Compound  Symmetry  Case  Method  Volume [Å³ per atom]  experiment
monoclinic NaCr₅Te₆Se₂  C2/m  -  r²SCAN  25.5  -
cubic TlCr₂O₄ (thallium chromium oxide)  Fd3̄m  -  r2SCAN+U  12.3  -
MgCu2-type SrAl2  Fd-3m  no spin  PBE  23.7  -
monoclinic B₂P₃  Pm  -  r2SCAN+rVV10  13.4  -
triclinic Fe₁₁Al₅O₂₄ (iron aluminum oxide)  P1  -  r²SCAN  10.2  -
orthorhombic ScCo₂Si₂ (scandium cobalt silicide)  Pbcm  -  r²SCAN  12.7  -
orthorhombic Li₄SiO₄  Cmcm  -  HSE06  8.9  -
tetragonal intermetallic Mn₂Ni₂Ga  I4mm  -  r²SCAN  12.8  -
rhombohedral TlPF₆  R3̄m  -  r2SCAN0  15.1  TlPF6 (Pa-3): volume 15.64 Å³/atom (diffraction)
monoclinic LiMo₂F₇ (lithium molybdenum fluoride)  C2/m  -  r2SCAN+U  13.3  -
Ge-fresnoite (Ba₂TiGe₂O₈)  P4bm  -  r²SCAN  15.8  Ba2TiGe2O8 (Cmm2): volume 15.61 Å³/atom (diffraction)
monoclinic Na₂UTcO₆ (sodium uranium technetium oxide)  P2₁/c  -  r2SCAN+U  12.5  -
triclinic KPd₄S₈ (potassium palladium sulfide)  P1̄  -  r²SCAN  26.6  -
hexagonal intermetallic ScPdSn  P6̄2c  -  PBE  19.8  -
hexagonal CsMgSb (cesium magnesium antimonide)  P6₃/mmc  -  r²SCAN  41.2  -
monoclinic Cs₂CoO₃ (cesium cobalt oxide)  Cc  -  r2SCAN+U  24.5  -